First-principles data

When Zr2Co21B6 in Fm-3m is calculated with GGA-PBE, the volume is 10.2 Å3/atom. When Zr2Co21B6 (Fm-3m) is measured, the volume is 10.26 Å³/atom (diffraction).
We ran GGA-PBEsol on Au in Fm-3m, #225 and found that its bulk modulus B_0 is 177 GPa. In the lab, Au (Fm-3m) shows a bulk modulus of 171 GPa (fcc, 298 K, from elastic constants).
We ran GGA-PBEsol on Li8HfO6 in R-3 (+2.4% biaxial strain in the (0001) plane) (remark: doubtful) and found that its conduction-band effective mass is 0.65 mₑ.
We ran GGA-PBE on K4CrPtF12 in R-3m, #166 ((0001)-plane biaxial strain: +1.5%) (remark: doubtful) and found that its density of states within about 0.4 eV of the Fermi energy is 0.218 states/eV per atom and its spin polarization near E_F is 97.66 %.
We ran PET-OMAD-S (machine-learned potential) on rock-salt ScS in Fm-3m and found that its formation energy per atom is -2.03 eV atom⁻¹. In the lab, ScS (Fm-3m) shows a formation enthalpy of -413 kJ/mol (NaCl type, 298 K).
When In2GaSbN4 in Cm, #8 (cell parameters taken from In2GaAlN4) is calculated with GGA-PBE, the mean nearest-neighbour (NN) spacing is 2.018 angstrom and the avg. NN distance at the Sb site (4 neighbors) is 2.276 angstrom.
We ran PET-MAD-S 1.6 (machine-learned potential) on B1 AlN and found that its energy difference ΔE with respect to the P63/mmc phase is 55.77 meV atom⁻¹.
When AgAuTe in Cmcm, #63 is calculated with optB88-vdW (remark: doubtful: it relaxed to a cell whose proportions differ from the given one's by over 8%; without LO-TO splitting), the top zone-centre optical mode is 174 cm⁻¹.
We ran GGA-PBE on InAl2P3 in P3m1, #156 (under uniaxial strain of +1% in the [1-100] direction) and found that its static k value is 11.6.
When TaNb3 in Fm-3m (+1% biaxial strain in the (001) plane) is calculated with GGA-PBEsol, the density of states within about 0.2 eV of the Fermi energy is 1.462 states/eV per atom, the average v_F is 5.304 10⁵ m/s, the total energy per atom referenced to zero strain is 2.453 meV atom⁻¹ and the mean in-plane normal stress in the tension-positive convention is 2.516 GPa.
When Mo6Cr7 in R-3m, #166 is calculated with GGA-PBE, the ρ is 8.781 g/cm³, the mean nearest-neighbour (NN) spacing is 2.512 angstrom, the a is 4.828 angstrom, the c is 26.41 angstrom and the mean first-shell distance ⟨R⟩ for the Mo site is 2.857 angstrom.
When InScN2 in P3m1, #156 (cell parameters taken from YScN2) is calculated with GGA-PBEsol, the conduction-band effective mass is 0.49 mₑ.